First-principles data

orthorhombic Ni2Ge ((100) biaxial strain, ε = +0.5%) was studied in PBE, where its volume equals 12 A^3/atom.
Experimentally, Al (Fm-3m) has a volume of 16.60 Å³/atom (diffraction). dhcp Al (P63/mmc) was studied in r²SCAN, where its volume equals 16 A^3/atom.
In the lab, unstrained GaS (P63/mmc) shows a volume of 21.57 Å³/atom (diffraction). β-GaS (P63/mmc) (+0.75% uniaxial strain along [1-100]) was studied in PET-OMAD-S+D3(BJ) (machine-learned potential), where its volume equals 20 A^3/atom.
Within PET-MAD-S 1.6 (machine-learned potential), InGa2Al2Sb5 (R3m) is found to have a volume of 30 A^3/atom.
Within rVV10, NbWMo2S8 (P-6m2) is found to have a volume of 19 A^3/atom.
Ti4WC5 (R-3m) (under uniaxial strain of -1% in the [0001] direction) was studied in SevenNet-0 (machine-learned potential), where its volume equals 10 A^3/atom.
Within PBE, Na4MgAu (I422) ((110) biaxial strain, ε = +3%) is found to have a volume of 30 A^3/atom.
Within PBE, GaSbP2 (P-4m2) (at p = 1.5 GPa) is found to have a volume of 25 A^3/atom.
TiCr2Ge6 (C222) was studied in PBE, where its volume equals 15 A^3/atom.
When unstrained SnSe (Fm-3m) is measured, the volume is 27.27 Å³/atom (diffraction). alpha-SnSe ((100) biaxial strain, ε = -1.6%) was studied in LDA, where its volume equals 25 A^3/atom.
SnSSe (R3m) (under uniaxial strain of +1.6% in the [1-100] direction) was studied in SevenNet-0 (machine-learned potential), where its volume equals 27 A^3/atom.
LaPbAlTiO6 (F-43m) was studied in MACE-MPA-0 (machine-learned potential), where its volume equals 12 A^3/atom.